Compound, Symmetry, Case, Functional, Remark, Volume [Å³ per atom], experiment
Y2GaSb4, P-4m2, -, WC, -, 26.1, -
MgRh2Ga, Fm-3m, -, PET-OMat-S (machine-learned potential), -, 14.3, -
CsLiAgCl2I, P21, -, PET-MAD-S 1.6 (machine-learned potential), -, 32.8, -
CsRbLi2BrCl3, Cm, -, PET-MAD-S 1.6 (machine-learned potential), -, 29.6, -
Hf3ZrO8, C2/m, -, LDA, -, 12.2, -
B1 cadmium monoxide, -, -, PBEsol, -, 13.0, volume 12.94 Å³/atom (diffraction)
I2Br, P1, -, rVV10, -, 40.7, -
InAl4As4Sb, I-4m2, -, MS-PBEl, -, 25.7, -
Sr2CdI6, P-31m, at 3 GPa, MACE-MPA-0+D3(BJ) (machine-learned potential), -, 36.5, -
Sc3InN4, I4/mmm, -1% uniaxial strain along [001], PBEsol, -, 11.4, -
TaVCu6Zn4, I4/mmm, at 15 GPa, r2SCAN, -, 11.8, -
Li2MgGeTe4, I-4, -, AM05, -, 31.5, -
Mg3BAsO3, P63/mmc, -, r2SCAN, -, 13.5, -
VTi2SiC4, P3m1, -0.5% uniaxial strain along [11-20], PET-OMat-S (machine-learned potential), -, 12.1, -
RuGe, P6/mmm, -, r2SCAN-L, -, 16.9, -
BaZrAs2O8, P-3, -, r2SCAN, -, 15.7, -
AuAsO4, C2/c, -, PET-OMAD-S (machine-learned potential), doubtful: it relaxed to a cell whose proportions differ from the given one's by over 8%, 16.0, -
TiMnCoSn, F-43m, -, LAK, -, 14.2, -
CuIn3Sb2Te2, P-4m2, -, PET-OMAD-S (machine-learned potential), -, 32.1, -
CdZn3STe3, R3m, -, PBEsol+U+SOC, -, 27.2, -
Ti3Zn2CuGa6, C2/m, -, PET-OMat-S (machine-learned potential), -, 15.1, -
Ba2PBr, R-3m, -, PET-OMat-S (machine-learned potential), -, 38.4, -
Al2AsSb, P-4m2, +1.2% biaxial strain in the (001) plane, r2SCANh, -, 26.2, -
trigonal dititanium carbide, R-3m, -, PET-OMAD-S (machine-learned potential), -, 12.9, -